Calculated properties

According to r²SCAN+rVV10, orthorhombic NbBaO₂N in Pmc2₁ has an E_f of -2.6 eV per atom.
At the r²SCAN level, rhombohedral MoK₃O₃F₃ in R3 shows an E_f of -2.7 eV per atom.
At the r²SCAN level, hexagonal GaAg₂ in P6̄m2 shows an E_f of 0.0 eV per atom.
At the HSE06 level, CdSbS2Cl in Pnma shows an E_f of -0.7 eV per atom.
According to r²SCAN, Ti2NbGa in Cmcm has an E_f of -0.4 eV per atom.
At the r²SCAN+rVV10 level, cubic PbPo in Fm3̄m shows an E_f of -0.3 eV per atom.
At the r²SCAN level, K3Na5PbO6 in Pnma shows an E_f of -1.3 eV per atom.
At the r²SCAN level, Ti2SbN in P63/mmc shows an E_f of -1.2 eV per atom.
According to r²SCAN, orthorhombic TiRb₂NF₃ in Imm2 has an E_f of -2.6 eV per atom.
At the r²SCAN+rVV10 level, tetragonal GeS₂ in P4₂/nmc shows an E_f of -0.4 eV per atom. Experiment gives GeS2 (P21/c) a formation enthalpy of -125 kJ/mol (at 298 K, by fluorine bomb calorimetry).
According to r²SCAN+rVV10, TaOI3 in C2/m has an E_f of -1.3 eV per atom.
According to r²SCAN, cubic ZrGe in Fm3̄m has an E_f of -0.9 eV per atom.
At the r²SCAN level, trigonal ThZnTeO₆ in P312 shows an E_f of -2.3 eV per atom.
According to r²SCAN, rhombohedral Sn₃Sc₃Lu in R3c has an E_f of -0.7 eV per atom.
At the r²SCAN level, Yb3AlN in Pm-3m shows an E_f of -0.9 eV per atom.
According to r²SCAN, hexagonal AgLa₃SiS₇ in P6₃ has an E_f of -1.9 eV per atom.
According to r²SCAN+rVV10, Ag3SeBr in P21/m has an E_f of -0.2 eV per atom.
At the r²SCAN level, cubic AlCuNi₂ in Fm3̄m shows an E_f of -0.4 eV per atom. Experiment gives AlCuNi2 (alloy, Pm-3m) a formation enthalpy of -155.6 kJ/mol (high-temperature direct reaction calorimetry).
According to r²SCAN, cubic Pd₃TlO₄ in Fm3̄m has an E_f of -0.7 eV per atom.
At the r²SCAN+rVV10 level, tetragonal BiSbOS₂ in P4/nmm shows an E_f of -0.7 eV per atom.
At the r²SCAN+rVV10 level, trigonal Li₄H₃ in P3̄m1 shows an E_f of -0.4 eV per atom.
According to PBEsol, tetragonal Cd₂Mg₂Sr in I4/mmm has an E_f of -0.2 eV per atom.
At the r²SCAN level, rhombohedral Y₂S₃ in R3̄c shows an E_f of -2.4 eV per atom. As measured, Y2S3 (P21/m) has a formation enthalpy of -2.446 eV/atom (298 K).
At the r²SCAN level, hexagonal CuLuGe in P6₃mc shows an E_f of -0.7 eV per atom.
According to r²SCAN+rVV10, orthorhombic HgRbBr₃ in Pnma has an E_f of -1.1 eV per atom.
According to HSE06+D3, chalcopyrite GaCuS₂ has an E_f of -0.7 eV per atom.
According to r²SCAN, Lu2ScIn in P4/mmm has an E_f of -0.3 eV per atom.
According to optB86b-vdW, trigonal ZrCl in P3̄m1 has an E_f of -1.4 eV per atom. In experiments on ZrCl (R-3m), the formation enthalpy is -1.37 eV/atom (single crystal, 298.15 K).
According to r²SCAN+D4, 1T-HfS₂ in P3̄m1 has an E_f of -1.8 eV per atom.
According to r²SCAN, trigonal Pd₂LiH in P3̄m1 has an E_f of -0.2 eV per atom.
According to r²SCAN+rVV10, tetragonal PdCs₂Cl₆ in I4/mmm has an E_f of -1.4 eV per atom.
At the PBEsol level, orthorhombic CoNaF₃ in Cmcm shows an E_f of -2.1 eV per atom.